Computed values

r2SCAN+rVV10 gives BaLaHOF2 (space group P4/nmm) a bulk modulus B of 75 GPa.
DFT (PBEsol) gives Zr2TiGe2C2 (space group No. 164) a bulk modulus B of 155 GPa.
DFT (r2SCAN) predicts that Zr2Nb2C3As (space group No. 194) has a bulk modulus B of 225 GPa.
r2SCAN+rVV10 gives BiMg4Al5Te10 (space group No. 1) a bulk modulus B of 32 GPa.
DFT (r2SCAN) predicts that Ce7BiO16 (space group No. 225) has a bulk modulus B of 184 GPa.
DFT (r2SCAN) predicts that TiHg (space group P4/nmm) has a bulk modulus B of 105 GPa.
DFT (r2SCAN) gives Nb3Sb2 (space group No. 139) a bulk modulus B of 68 GPa.
DFT (r2SCAN) gives Ti8C3N4 (space group No. 166) a bulk modulus B of 255 GPa.
DFT (r2SCAN) predicts that Sc2Hf3CN4 (space group No. 63) has a bulk modulus B of 247 GPa.
DFT (r2SCAN) gives Cs3Pt6Sn2Ge4 (space group Fmmm) a bulk modulus B of 36 GPa.
DFT (r2SCAN) gives PbHo2Te4 (space group No. 62) a bulk modulus B of 38 GPa.
DFT (r2SCAN) gives gamma-phosphorus(V) nitride a bulk modulus B of 146 GPa. Experimentally, P3N5 (Imm2) has a bulk modulus of 130.3 GPa (powder, high-pressure XRD).
r2SCAN+rVV10 gives Sm4(HO2)(SeO3)4(OH)3·4H2O (space group No. 1) a bulk modulus B of 54 GPa.
r2SCAN+U+rVV10 gives LiNi2ScO4 (space group No. 65) a bulk modulus B of 165 GPa.
r2SCAN+rVV10 predicts that Al2Nb3SeI13 (space group No. 1) has a bulk modulus B of 16 GPa.
r2SCAN+rVV10 gives MgPdTe2 (space group No. 123) a bulk modulus B of 74 GPa.
DFT (r2SCAN) predicts that Co3Ni2Pt (space group C2/m) has a bulk modulus B of 225 GPa.
DFT (r2SCAN) gives Dy(CN2)F (space group No. 63) a bulk modulus B of 94 GPa.
DFT (r2SCAN) gives calcium ferrite-type MgAl2O4 (space group Pnma) a bulk modulus B of 216 GPa. Measurements on MgAl2O4 (Pnma) find a bulk modulus of 213 GPa (calcium ferrite type, pressure derivative fixed to 4).
r2SCAN+D4 predicts that Nb2S (space group No. 129) has a bulk modulus B of 91 GPa.
DFT (r2SCAN) gives OsAl2 (space group No. 180) a bulk modulus B of 206 GPa.
r2SCAN+rVV10 predicts that ZnBe2S3 (space group No. 36) has a bulk modulus B of 92 GPa.
DFT (r2SCAN) predicts that MgNiSi (space group No. 129) has a bulk modulus B of 100 GPa.
DFT (r2SCAN) gives SrIrAs (space group No. 198) a bulk modulus B of 92 GPa.